DFT results

| compound | symmetry | case | method | remark | average volume per atom [Å³ per atom] | expt. |
|---|---|---|---|---|---|---|
| ordered In0.75Ga0.25N | P1 | Cm order with 42% unlike pairs | DFT-PBEsol | doubtful: it relaxed to a cell whose proportions differ from the given one's by over 8% | 14.4 | - |
| HfTiO4 | C2/m | +2% biaxial strain in the (010) plane | r2SCAN+D3(BJ)-ATM | - | 13.0 | - |
| MnFe2Ni3 | Pmmm | -0.75% biaxial strain in the (100) plane | MEAM (force field) | - | 11.5 | - |
| ordered Zn0.25Cd0.75Se | I-42m | -1.6% uniaxial strain along [110] | PBE+D3(BJ) | - | 23.4 | - |
| ilmenite-type ZnGeO3 | R-3 | - | PBE+rVV10L | - | 10.3 | - |
| AlWN2 | R-3m | - | DFT-PBEsol | - | 9.1 | - |
| ordered GeS0.25Se0.5Te0.25 | Pm | +0.5% biaxial strain in the (001) plane | rev-vdW-DF2 | - | 24.3 | - |
| Ni3In2PBr | R3m | +1% biaxial strain in the (0001) plane | DFT-PBEsol | - | 16.5 | - |
| SnSi4Ge11 | Pm | +1% biaxial strain in the (010) plane | DFT-PBEsol | - | 23.2 | - |
| Hg4Zn2Se3Te3 | Pm | +3% biaxial strain in the (100) plane | DFT-PBEsol | - | 30.2 | - |
| antiperovskite Mn3GaC | - | - | r2SCAN+rVV10 | doubtful | 12.4 | volume 11.83 Å³/atom (diffraction) |
| cubic caesium lead fluoride | Pm-3m | - | DFT-PBEsol | - | 22.2 | volume 22.12 Å³/atom (diffraction) |
| Al2GeSiO7 | Cm | - | DFT-PBEsol | - | 10.5 | - |
| NiZnSn8 | C222 | -0.75% biaxial strain in the (100) plane | PET-MAD-S 1.6 (machine-learned potential) | - | 24.0 | - |
| Mo4Se7Te | Cm | -1% uniaxial strain along [001] | rev-vdW-DF2 | - | 21.0 | - |
| TaNbO5 | Cmcm | at 4 GPa | DFT-PBEsol | - | 18.1 | - |
| hexagonal GeSb4Te7 | P-3m1 | - | rev-vdW-DF2 | - | 31.7 | - |
| HgTe | F-43m | at 1 GPa | PBE+D3 | - | 34.9 | HgTe (F-43m) at ambient pressure: volume 33.85 Å³/atom (diffraction) |
| Co2Ni3Si10 | I4/mmm | - | DFT-PBEsol | - | 12.7 | - |
| BaSr2Ru3O9 | Cmmm | - | MS2 | - | 12.4 | - |
| Ta3Cu | Pm-3m | - | DFT-r2SCAN | - | 16.6 | - |
| cubic barium zirconium oxide | - | - | DFT-PBE | - | 15.1 | volume 14.73 Å³/atom (diffraction) |
| Hg3SeTe2 | C222 | - | DFT-PBEsol | - | 32.7 | - |
| ordered Ba0.5Sr0.5TiO3 | Amm2 | - | SevenNet-0 (machine-learned potential) | - | 12.9 | - |